Benchmark for Pa3P4 (I-43d)

### Lattice constant a
| source | value | notes |
|---|---|---|
| r2SCAN | 8.292 Å | calculated |
| experiment | 8.242 Å | diffraction |

### Volume
| source | value | notes |
|---|---|---|
| r2SCAN | 20.37 Å³/atom | calculated |
| experiment | 20.00 Å³/atom | diffraction |